Simulation summary

- tungsten tetraboride [P63/mmc, no. 194]: DFT (PBE) bulk modulus 295 GPa; vs lab value: WB4 (hexagonal hP10, P63/mmc): bulk modulus 262.5 GPa (single crystal, 295 K, single-crystal X-ray diffraction under pressure to 54 GPa)
- La2Mn2O3Se2 [I4/mmm]: DFT (PBE) largest atomic moment 3.70 μB, magnetisation 0.00 T, lead of parallel spins over the best other order -264 meV per magnetic atom; vs lab value: ordered moment 4.5 μB (tetragonal layered, for Mn, neutron powder diffraction)
- TlScS2 [P-3m1]: r2SCAN meta-GGA net moment 0.0 μB/atom
- Hf7O8N4 [P1, no. 1]: DFT (PBE) energy of formation -2.7 eV/atom
- Li3Co2FeO6 [C2/m]: r2SCAN+U density 4.99 g/cm³, energy above competing phases 76 meV/atom
- Ag2TeI6 [C2/m, no. 12]: r2SCAN meta-GGA density 5.36 g/cm³, cohesive energy 1.94 eV/atom
- copper aluminium ditelluride [P-4m2, no. 115]: r2SCAN+rVV10 net moment 0.0 μB/atom
- Mg3Ac2P4 [P-6m2, no. 187]: r2SCANh calculated band gap 1.5 eV
- rock-salt zirconium monosulfide [Fm-3m, no. 225]: r2SCAN meta-GGA energy of formation -1.6 eV/atom
- ScLuF6 [Fm-3m, no. 225]: PBE0 calculated band gap 10.2 eV
- Na2ZnGeO4 [I-4]: r2SCAN+rVV10 density 4.04 g/cm³, cohesive energy 4.34 eV/atom
- VNdO3 [Pnma, no. 62], transition: Néel: r2SCAN+U fit to orders, Monte Carlo Néel temperature by the fit to orders 93 K; vs lab value: Néel temperature 139 K (distorted perovskite, V sublattice, onset of weak ferromagnetism, magnetic measurement)
- H3OYF4 [Cc, no. 9]: DFT (PBE) volume 11 Å³/atom
- CoSO4 [I-4]: r2SCAN+U volume 15 Å³/atom; vs lab value: CoSO4 (Pnma): volume 11.45 Å³/atom (diffraction)
- OsMnCa2O6 [P21/c, no. 14]: a study of an altermagnet's splitting in HSE06 (with r2SCAN's k-mesh correction) mean altermagnetic splitting in HSE06 0.028 eV
- AcNaF4 [P3, no. 143]: r2SCAN meta-GGA volume 15 Å³/atom
- Pb3PtRb [P63/mmc, no. 194]: r2SCAN+rVV10 density 9.85 g/cm³, cohesive energy 3.44 eV/atom, states at Fermi level 0.57 per eV per atom
- dimagnesium cobalt pentahydride [I4mm, no. 107]: HSE06 hybrid DFT calculated least direct gap 2.65 eV
- caesium hydride [P6/mmm, no. 191]: HSE06 hybrid DFT calculated band gap 1.7 eV; vs lab value: CsH (Fm-3m): band gap 4.4 eV (at zero pressure)
- nickel(III) fluoride [R-3, no. 148]: r2SCAN meta-GGA shear modulus 49 GPa, Young's modulus 116 GPa
- Pt2DySi [Pnma, no. 62]: DFT (PBE) volume 18 Å³/atom
- melanothallite (Cu2OCl2): r2SCAN meta-GGA volume 18 Å³/atom; vs lab value: volume 17.32 Å³/atom (293 K, diffraction)
- ReVBr6 [R3, no. 146]: r2SCAN+U density 5.06 g/cm³, energy above competing phases 20 meV/atom
- Tl4CsF5 [Cmcm, no. 63]: r2SCAN meta-GGA net moment 0.0 μB/atom
- ScOsBe2B2 [Cmmm]: r2SCAN meta-GGA energy of formation -0.4 eV/atom
- antifluorite dicalcium silicide: HSE06+D3 net moment 0.0 μB/atom
- VScH4 [I41/amd, no. 141]: r2SCAN meta-GGA density 3.58 g/cm³, energy above competing phases 29 meV/atom, cohesive energy 3.49 eV/atom, states at Fermi level 0.28 per eV per atom
- FeMn2Ni2F10 [P42/mnm, no. 136]: r2SCAN+U density 4.30 g/cm³, energy above competing phases 3 meV/atom
- Cs2HfTe2Se [Cmc21]: r2SCAN meta-GGA density 4.88 g/cm³, energy above competing phases 34 meV/atom, cohesive energy 3.80 eV/atom
- MoRh2O6 [P42/mnm, no. 136]: DFT (PBE) volume 11 Å³/atom; vs lab value: volume 10.68 Å³/atom (diffraction)
- VPO4·H2O [C2/c, no. 15]: r2SCAN+U spin polarisation of a current along its best direction 0.0 %, largest altermagnetic splitting 0.00 eV, mean altermagnetic splitting 0.000 eV, lead of the best altermagnetic order over the best other -2.9 meV per magnetic atom
- potassium tin triiodide [Pnma, no. 62]: HSE06 hybrid DFT calculated least direct gap 1.49 eV, calculated band gap with spin-orbit coupling 1.25 eV